VSnS$_{4}$ (Cmmm), at 1 GPa by SevenNet-0 (machine-learned potential) -> atomic volume 20.8 Å³ per atom
LaLuTi$_{2}$O$_{6}$ (P4/mmm), on the lattice of LaLuAl2O6 by PBE -> average nearest-neighbor distance 2.022 angstrom, average Ti-site bond length (6 nearest neighbors) 1.873 angstrom
W4SSe7 (P3m1), +1.2% uniaxial strain along [1-100] by PBE+D3(BJ) -> mean transverse normal strain -0.197 %
Mo$_{2}$SSe$_{3}$ (P$\bar{3}$m1), P-3m1 order with 20% unlike pairs by PBE+D3(BJ) -> ΔH$_{f}$ -0.76 eV/atom
polydymite (trinickel tetrasulfide) by r2SCAN -> calculated band-gap energy 0.00 eV
MgSiN2 (R3m), +1.5% biaxial strain in the (0001) plane by PBE -> atomic volume 11.3 Å³ per atom
Zr$_{6}$NiTe$_{2}$ (P$\bar{6}$2m), +1.2% biaxial strain in the (0001) plane by SevenNet-0 (machine-learned potential) -> strain energy 2.689 meV/atom, avg. in-plane stress (+ = tension) 1.661 GPa
Fe$_{3}$Co$_{3}$PtNi$_{5}$ (Pm), +2.4% uniaxial strain along [001] by PBEsol -> net spin moment 1.37 μB/atom
HfZr$_{2}$GeO$_{8}$ (Amm2) by r2SCAN (remark: doubtful: it includes the strain energy of another functional's geometry) -> ΔH$_{f}$ -3.12 eV/atom
RbCuScN$_{2}$ (P$\bar{4}$m2), +3% uniaxial strain along [100] by PBEsol -> average DOS within approximately ±0.2 eV of the Fermi level 0.656 states/eV per atom, largest local spin magnetic moment μ$_{spin}$ 0.000 Bohr magnetons, strain energy 2.866 meV/atom, σ (uniaxial, tension positive) 1.935 GPa
SrCaAsBr (Pmm2), on the lattice of SrCaAsI by r2SCAN -> minimum optical phonon frequency ω$_{min}$ at the Γ point (imaginary modes negative) 51.01 cm⁻¹
platinum digermanide (Pnnm), -1% biaxial strain in the (001) plane by r2SCAN -> maximum distance from Ge to its first-shell neighbors 2.529 angstrom, ε$_{⊥}$ (normal to the (001) plane) 1.810 %
TiMoSi$_{4}$ (F222) by MACE-MPA-0 (machine-learned potential) -> atomic volume 13.7 Å³ per atom
A15 trichromium silicide by PBE -> atomic volume 11.5 Å³ per atom [measured: volume = 11.81 Å³/atom (diffraction)]
Ba2PbNbO6 (P4/mmm) by MACE-MPA-0 (machine-learned potential) -> bulk elastic modulus 113 GPa
InOCl, sheet, +1.2% biaxial strain in its plane by optB88-vdW -> strain energy 2.544 meV/atom, average in-plane stress (tensile positive) 1.359 N/m
SiGe (I$\bar{4}$m2), -2.4% biaxial strain in the (001) plane by Tersoff (force field) -> minimum optical phonon frequency ω$_{min}$ at the Γ point (imaginary modes negative) 146.8 cm⁻¹
Ti$_{2}$N$_{2}$O (Cmc2$_{1}$) by PBE (remark: doubtful) -> harmonic average of the effective mass of holes over crystal directions 1.850 m_0
CoCu$_{2}$ (I4/mmm) by r2SCAN (remark: doubtful: it includes the strain energy of another functional's geometry) -> ΔH$_{f}$ 0.12 eV/atom
ZnPb$_{3}$O$_{4}$ (P4mm), on the lattice of ZnSn3O4 by LDA -> calculated lowest direct band-gap energy E$_{dir}$ 1.169 eV
ScInN2 (P4/mmm) by r2SCAN+rVV10 -> calculated band-gap energy 1.02 eV
Si$_{2}$C$_{3}$ (R3m) by non-SCC DFTB (tight binding) (remark: doubtful: it relaxed to a cell whose proportions differ from the given one's by over 8%) -> atomic volume 10.7 Å³ per atom
Sc$_{2}$GaAlO$_{6}$ (R3) by PBEsol -> calculated lowest direct band-gap energy E$_{dir}$ 4.535 eV
PdNiGe$_{2}$ (Pmn2$_{1}$), +1% uniaxial strain along [001] by PBEsol -> maximum distance from Pd to its first-shell neighbors 2.901 angstrom, mean transverse normal strain -0.349 %